DFT results

- TaWMoN3 (tantalum tungsten molybdenum nitride) (P3m1): DFT-r2SCAN E_f -0.61 eV/atom
- InP (indium monophosphide), +3% [001] uniaxial strain, lateral dimensions fixed: GFN1-xTB (tight binding) E(ε) − E(0) 6.578 meV per atom, uniaxial stress σ (positive in tension) 2.597 GPa
- LuAuGe (lutetium gold germanide) (P63mc): MACE-MPA-0 (machine-learned potential) V/N 20.2 Å3/atom; vs lab value: volume 19.68 Å³/atom (diffraction)
- TiTaGe2 (titanium tantalum germanide) (P4/mmm): DFT-PBEsol directionally averaged resistivity–mean free path product 12.66 10⁻¹⁶ Ω m², resistivity–mean free path product in the basal plane 13.08 10⁻¹⁶ Ω m², product of resistivity and electron mean free path along the c direction 11.89 10⁻¹⁶ Ω m², ν_VRH 0.331, longitudinal sound velocity v_l (polycrystalline) 4.895 km s⁻¹, aggregate shear-wave velocity V_S 2.459 km s⁻¹
- fluorite-type LaH2 (Fm-3m), at 10 GPa: DFT (LDA) mean density of states in a window of roughly ±0.2 eV centred on E_F 0.284 states/eV per atom, average Fermi velocity 5.576 10⁵ m/s, ħω_p (directional average) 4.375 eV, directionally averaged resistivity–mean free path product 14.98 10⁻¹⁶ Ω m²; vs lab value: LaH2 (Fm-3m): plasma energy 3.88 eV (film, ellipsometry)
- Ni2C (nickel carbide) (I4/mcm): MACE-MPA-0 (machine-learned potential) V/N 8.8 Å3/atom
- ordered Sc0.5Ga0.5N (P3m1): DFT-PBEsol (remark: without LO-TO splitting) highest phonon wavenumber at q = 0 (without LO–TO splitting) 617 1/cm
- GaBAs2 (R3m): LAK E_f -0.05 eV/atom
- Cr3Si-type V3Pt: DFT-PBEsol (remark: without LO-TO splitting) highest phonon wavenumber at q = 0 (without LO–TO splitting) 296 1/cm
- NiMo (Pm-3m): DFT-r2SCAN V/N 13.1 Å3/atom
- carbon dioxide-V: MACE-MPA-0 (machine-learned potential) V/N 8.0 Å3/atom; vs lab value: CO2 (Pa-3): volume 14.82 Å³/atom (150 K, diffraction)
- TiTaNb2 intermetallic (Fm-3m): DFT-PBE (remark: doubtful: it includes the strain energy of another functional's geometry) E_f 0.04 eV/atom
- L12 Ag3Au (Pm-3m), on the lattice of Ag3In: DFT-r2SCAN calculated energy band gap 0.00 eV
- ZnTe (zinc telluride), ε_biax = +3% in the (001) plane, all other strains zero: DFT-HSE06 calculated direct gap E_g,dir 1.908 eV; vs lab value: unstrained ZnTe (F-43m): band gap 2.26 eV
- tetragonal SrC2 (I4/mmm): DFT-r2SCAN V/N 19.1 Å3/atom; vs lab value: volume 19.09 Å³/atom (diffraction)
- CoCuIn2 intermetallic (Fm-3m): PET-OMat-S (machine-learned potential) (remark: without LO-TO splitting) highest phonon wavenumber at q = 0 (without LO–TO splitting) 160 1/cm
- GaP (gallium monophosphide), P = 2 GPa: DFT-PBEsol V/N 19.6 Å3/atom; vs lab value: GaP (F-43m) at ambient pressure: volume 20.24 Å³/atom (diffraction)
- RuIrCuPt intermetallic (P4mm): PET-OMat-S (machine-learned potential) elastic stiffness c44 122.3 GPa, ν_VRH 0.284, longitudinal sound velocity v_l (polycrystalline) 4.871 km s⁻¹, aggregate shear-wave velocity V_S 2.677 km s⁻¹, Debye temperature (elastic) 368.4 K
- Al (aluminium), ε_biax = +1.5% in the (001) plane, all other strains zero: DFT-PBE mean density of states in a window of roughly ±0.2 eV centred on E_F 0.392 states/eV per atom, average Fermi velocity 14.97 10⁵ m/s, ħω_p (directional average) 12.52 eV, ω_p (basal plane) 12.58 eV, Drude ħω_p (c-axis component) 12.38 eV, directionally averaged resistivity–mean free path product 4.949 10⁻¹⁶ Ω m²; vs lab value: unstrained Al (Fm-3m): plasma energy 12.5 eV (Drude fit to optical data), plasma energy 15.3 eV (Drude fit to optical data), product of resistivity and mean free path 7.6 10⁻¹⁶ Ω m² (single crystal, by Fuchs' model, residual resistivity against thickness); unstrained Al (fcc, Fm-3m): plasma energy 14.75 eV (optical)
- NaCl-type lanthanum monoselenide, ε_biax = +1.5% in the (001) plane, all other strains zero: DFT-PBEsol resistivity–mean free path product in the basal plane 12.35 10⁻¹⁶ Ω m², product of resistivity and electron mean free path along the c direction 11.55 10⁻¹⁶ Ω m², E(ε) − E(0) 7.733 meV per atom, average in-plane stress (tensile positive) 2.882 GPa
- zinc-blende cadmium monosulfide: DFT-HSE06 calculated energy band gap 1.87 eV; vs lab value: band gap 2.4 eV (zincblende, 300 K, direct)
- TiV2CN2 (P-6m2), constrained to the TiW2CN2 lattice: DFT-PBEsol mean distance to the closest neighbouring atom 2.156 Å, average V-site bond length (6 nearest neighbors) 2.151 Å
- ScAlN2 (P3m1), -4.5% biaxial strain in the (0001) plane, other dimensions held: LAK electron band mass 0.82 m_0
- GaBP2 (P3m1), (0001) biaxial strain, ε = -1%: DFT-PBEsol Debye temperature (elastic) 617.5 K